At the HISS+SOC level, Ag3Sb (space group Pmmn) (+2.25% biaxial strain in the (010) plane) shows a volume of 20.0 Å³ per atom. Experimentally, unstrained Ag3Sb (Pmmn) has a volume of 19.03 Å³/atom (diffraction).

According to DD-r²SCANH, Mg$_2$Se$_4$Sn (space group I-42m, no. 121) has a computed smallest direct gap of 3.298 eV.